DFT results

TlHgAsS3 (Cmce), Ag substituting for Hg, 1 in 4 | DFT (PBEsol) | energy of substitution 0.63 eV
InSbTe3 (Pnma), ultrathin sheet, 3L | r2SCAN+D3(BJ) | cleavage energy E_cl 0.25 J m-2
ordered HfSe1.25S0.75 (Pm) | AK13 | CBM effective mass 0.56 m₀
Pt3Ag2 intermetallic (I4/mmm), (101) facet, 8.3 Å thin film | DFT (r2SCAN) | average DOS within approximately ±0.2 eV of the Fermi level 0.776 states/eV per atom
Cu6InSn intermetallic (P-6m2), Zn at the Cu position (site 2 of 2), on 1 of 18 sublattice sites | DFT (r2SCAN) | average DOS within approximately ±0.4 eV of the Fermi level 0.264 states/eV per atom
ordered AlP0.5As0.5 (R3m), neutral vacant As site (site 4 of 4), 48-atom simulation cell, with respect to the elemental phases | hybrid DFT (HSE06) (remark: doubtful: it includes the strain energy of another functional's geometry) | ΔE_f 4.57 eV
Rb2CuCl2Br2 (Cmce) | PET-OMat-S (machine-learned potential) | mean atomic volume 32.1 A^3/atom; vs lab value: volume = 30.52 Å³/atom (diffraction)
ordered Ta0.5Nb0.5C (P4/nmm), (100) facet, 6.3 Å thin film | hybrid DFT (HSE06) (remark: doubtful: it includes the strain energy of another functional's geometry) | surface formation energy 3.48 J m-2
aluminum hafnium zirconium carbide (Al4Hf2ZrC6) (R3m), Si at the C position (site 2 of 6), on 1 of 24 sublattice sites | DFT (r2SCAN) (remark: doubtful) | energy of substitution 3.68 eV
Sr6As2PAt3 (C2/m) | DFT (r2SCAN) | ρ_calc 4.995 g/cc | mean NN distance 3.197 Å | lattice constant a 7.996 Å | cell length b 13.85 Å | unit-cell parameter c 8.456 Å | lattice angle β of the conventional cell 108.4 °
K2SiP2 (Ibam) | MACE-MPA-0+D3(BJ) (machine-learned potential) | mean atomic volume 26.1 A^3/atom
HgTeCl (P-1), sheet, 1 layer | DFT-LDA | electron affinity 4.34 eV
LaPtInGa2 intermetallic (P4/nmm) | hybrid DFT (HSE06) | average DOS within approximately ±0.4 eV of the Fermi level 0.358 states/eV per atom
W2Mo4C5Si (P3m1), neutral W antisite on the Mo site (site 4 of 4), 48-atom simulation cell, with respect to the elemental phases | MACE-MPA-0 (machine-learned potential) | ΔE_f -0.01 eV
ordered MoS1.5Te0.5 (C2/m) | r2SCAN50 | calculated width of the largest electronic gap close to E_F 3.111 eV | calculated E_LUMO − E_HOMO 3.111 eV
rubidium palladium oxide (Rb2PdO2) (Immm), (010) facet, 6.1 Å thin film | r2SCAN+D3(BJ)-ATM | electron affinity 0.54 eV
Al3P2Sb (Imm2), (100) facet, 12.1 Å thin film | DFT (r2SCAN) | calculated minimum direct energy gap 1.395 eV
RbK2TeH (P4/mmm), Bi at the Te position, on 1 of 8 sublattice sites | DFT (r2SCAN) (remark: doubtful) | highest spin magnetic moment among all atomic sites 0.656 μ_B
lanthanum nickel silver phosphide (La2Ni4AgP3) (P-4m2), neutral vacant Ni site (site 1 of 3), 30-atom simulation cell, with respect to the elemental phases | SevenNet-0 (machine-learned potential) | ΔE_f 0.62 eV
TiP2O6F2 (P-3), sheet, 1 layer | vdW-DF3-opt2 | cleavage energy E_cl 0.21 J m-2
cobalt selenide (Co5Se8) (F-43m), (001) facet, 4.8 Å thin film | r2SCAN+rVV10 | work function 5.13 eV
Cr5Ir intermetallic (P4/mmm), (110) facet, 8.0 Å thin film | DFT (PBEsol) (remark: doubtful) | surface formation energy 3.29 J m-2
stannite-type Cu2ZnSnS4, Rh at the Sn position, on 1 of 5 sublattice sites | r2SCAN+rVV10 | calculated width of the largest electronic gap close to E_F 0.420 eV | calculated E_LUMO − E_HOMO 0.000 eV
strontium lanthanum telluride (SrLa4Te5) (I4/mmm), (100) facet, 9.1 Å thin film | HSEsol | average DOS within approximately ±0.2 eV of the Fermi level 0.525 states/eV per atom
SrPt2In3 intermetallic (Cmcm) | PET-MAD-S 1.6 (machine-learned potential) | lowest zone-centre optic mode frequency (negative when imaginary) 51.52 1/cm
Ga2Al3PAs4 (R3m) | DFT (r2SCAN) | mean atomic volume 22.3 A^3/atom
strontium magnesium iridium germanide (SrMgIrGe2) (I-4m2), Sb at the Ge position, on 1 of 10 sublattice sites | HISS | average DOS within approximately ±0.4 eV of the Fermi level 0.400 states/eV per atom
Zn3Ga2Ge3N8 (P-4), Sb at the Ge position (site 1 of 2), 16.7% Sb-doped | hybrid DFT (HSE06) | calculated width of the largest electronic gap close to E_F 2.058 eV | calculated E_LUMO − E_HOMO 0.000 eV
Cs2TaBr4I2 (I4/mmm) | vdW-DF2 | average DOS within approximately ±0.4 eV of the Fermi level 0.812 states/eV per atom
HfIrCu4 intermetallic (F-43m), Nb at the Hf position, on 1 of 4 sublattice sites | hybrid DFT (HSE06) (remark: doubtful: it includes the strain energy of another functional's geometry) | energy of substitution 0.68 eV
hafnium zirconium ruthenium sulfide (Hf5ZrRuS) (P1) | DFT (r2SCAN) | mean atomic volume 20.3 A^3/atom
Ba3FeRuO8 (R3m) | DFT (r2SCAN) | calculated bandgap energy 0.00 eV